Simulation summary

According to DFT (r2SCAN), RuPd in P4/mmm has a volume of 14.2 Å³ per atom.

Experimentally, V3Sb (Pm-3n) has a volume of 15.07 Å³/atom (diffraction). At the DFT-PBE level, A15 V3Sb in Pm-3n shows a volume of 15.0 Å³ per atom.

According to PET-MAD-S 1.6 (machine-learned potential), MgPb4Se2Te3 in I-4m2 has a volume of 39.8 Å³ per atom.

According to DFT-PBEsol, Pb$_{2}$CGe in R3m has a volume of 21.1 Å³ per atom.

In experiments on SnO2 (P42/mnm) at ambient pressure, the volume is 11.92 Å³/atom (diffraction). At the DFT-PBE level, SnO2 in P6222 (at 6 GPa) shows a volume of 19.5 Å³ per atom.

At the DFT-PBEsol level, ordered Al$_{0.5}$Ga$_{0.5}$As in Cm shows a volume of 23.0 Å³ per atom.

According to GFN1-xTB (tight binding), Ga2AlAs3 in Imm2 (+1.6% uniaxial strain along [010]) has a volume of 23.4 Å³ per atom.

According to DFT-PBE, TaIrSi$_{2}$ in Pmn2$_{1}$ has a volume of 14.5 Å³ per atom.

Measurements on Pt3In (Pm-3m) find a volume of 15.86 Å³/atom (diffraction). At the DFT-PBEsol level, Cu3Au-type Pt$_{3}$In shows a volume of 15.9 Å³ per atom.

According to PBE+U, Ba$_{5}$V$_{2}$BiO$_{10}$ in Cm has a volume of 16.9 Å³ per atom.

According to DFT-PBE, Si$_{3}$Ge$_{2}$Sn in P3m1 has a volume of 24.0 Å³ per atom.

At the PET-OMat-S (machine-learned potential) level, MnInAl in Fmmm (-2.4% biaxial strain in the (010) plane) shows a volume of 17.7 Å³ per atom.

According to PET-OMat-S (machine-learned potential), ordered Zn$_{0.5}$Cd$_{0.5}$Te in P3m1 has a volume of 32.9 Å³ per atom.

As measured, unstrained BaSnO3 (Pm-3m) has a volume of 13.87 Å³/atom (diffraction). According to PET-MAD-S 1.6 (machine-learned potential), cubic barium stannate in Pm$\bar{3}$m (+1.5% isotropic strain within the (111) plane) has a volume of 14.4 Å³ per atom.

According to PET-MAD-S 1.6+D3(BJ) (machine-learned potential), HfZrBr8 in P2 has a volume of 32.1 Å³ per atom.

At the DFT (LDA) level, ordered In$_{0.2}$Al$_{0.8}$Sb in R3m shows a volume of 29.4 Å³ per atom.

According to DFT-PBE, CsCl-type cobalt aluminide has a volume of 11.6 Å³ per atom.

At the DFT-PBEsol level, ordered Ta$_{1.5}$Nb$_{1.5}$CAs$_{2}$ in P$\bar{3}$m1 shows a volume of 15.1 Å³ per atom.

As measured, unstrained AlN (P63mc) has a volume of 10.43 Å³/atom (diffraction). At the DFT (LDA) level, wurtzite aluminum nitride (-1.6% isotropic strain within the (0001) plane) shows a volume of 10.0 Å³ per atom.

According to MACE-MPA-0 (machine-learned potential), NbCo$_{6}$Ge$_{6}$ in P6/mmm has a volume of 13.1 Å³ per atom.

Measurements on Li2SrTa2O7 (I4/mmm) find a volume of 11.83 Å³/atom (diffraction). At the DFT-PBE level, Li2SrTa2O7 in I4/mmm shows a volume of 12.2 Å³ per atom.

At the DFT-PBE level, NbTi2MoC4 in Cmm2 shows a volume of 10.9 Å³ per atom.

Experiment gives unstrained ZrO2 (P42/nmc) a volume of 11.16 Å³/atom (diffraction). At the DFT-PBEsol level, zirconia in P4$_{2}$/nmc (ε_[110] = +3%, uniaxial) shows a volume of 11.3 Å³ per atom.

According to DFT-PBE, Ba$_{2}$CoWS$_{6}$ in Fm$\bar{3}$m (at 8 GPa) has a volume of 19.7 Å³ per atom.

According to rev-vdW-DF2, WMoO6 in Pmc21 (+0.5% biaxial strain in the (001) plane) has a volume of 12.8 Å³ per atom.

According to DFT-PBE, ordered HgSe$_{0.5}$Te$_{0.5}$ in R$\bar{3}$m has a volume of 27.0 Å³ per atom.

According to DFT-PBEsol, LaYH$_{6}$O$_{6}$ in P$\bar{6}$ (-1.2% isotropic strain within the (0001) plane) has a volume of 9.0 Å³ per atom.

According to rSCAN, ordered Hf$_{0.5}$Zr$_{0.5}$Se$_{2}$ in I$\bar{4}$m2 has a volume of 26.7 Å³ per atom.

When MnO2 (P42/mnm) is measured, the volume is 9.25 Å³/atom (diffraction). According to PET-OMat-S (machine-learned potential), MnO2 in P42nm has a volume of 9.8 Å³ per atom.

According to DFT-PBEsol, AgCu$_{2}$Sn in R3m has a volume of 15.5 Å³ per atom.

According to PBE+D3(BJ), HfPtS4 in P2/m (-1.6% uniaxial strain along [001]) has a volume of 19.6 Å³ per atom.

At the DFT-PBE level, HfTiGe2Si2 in F222 (+2.4% biaxial strain in the (001) plane) shows a volume of 16.8 Å³ per atom.